- trigonal AlGa2N3 (P3m1), (0001) in-plane biaxial strain of +3%: MACE-MPA-0+D3(BJ) (machine-learned potential) cell volume per atom 12 Å3/atom
- wurtzite zinc oxide (P63mc), (0001) in-plane biaxial strain of +2.4%: PET-MAD-S 1.6 (machine-learned potential) cell volume per atom 12 Å3/atom [experimental value: unstrained ZnO (P63mc): volume 11.80 Å³/atom (diffraction)]
- trigonal Al2AsGaP2 (P3m1), (0001) in-plane biaxial strain of +1%: DFT-LDA cell volume per atom 21 Å3/atom
- tetragonal As2GaIn2Sb (I-4m2): MACE-MPA-0 (machine-learned potential) cell volume per atom 30 Å3/atom
- BaPbMo2O8 (I-4): PET-OMAD-S (machine-learned potential) cell volume per atom 16 Å3/atom
- rock-salt SrTe (Fm-3m), +1.2% biaxial strain in the (110) plane: DFT (PBE) cell volume per atom 39 Å3/atom
- gray tin (tin), uniaxial strain ε = +1% along [111]: GFN1-xTB (tight binding) cell volume per atom 35 Å3/atom [experimental value: unstrained Sn (Fd-3m): volume 34.19 Å³/atom (diffraction)]
- fcc silver, (001) in-plane biaxial strain of -1.5%: DFT (PBEsol) cell volume per atom 17 Å3/atom [experimental value: unstrained Ag (Fm-3m): volume 17.06 Å³/atom (diffraction)]
- tetragonal AlRu2Ti (P4/mmm): DFT (PBE) cell volume per atom 14 Å3/atom
- AlB2-type niobium diboride (P6/mmm): DFT (PBEsol) cell volume per atom 9 Å3/atom
- trigonal AgCuGe2 (P-3m1): DFT (PBE) cell volume per atom 18 Å3/atom
- antifluorite lithium selenide (Fm-3m): PET-OMAD-S (machine-learned potential) cell volume per atom 18 Å3/atom [experimental value: volume 18.05 Å³/atom (diffraction)]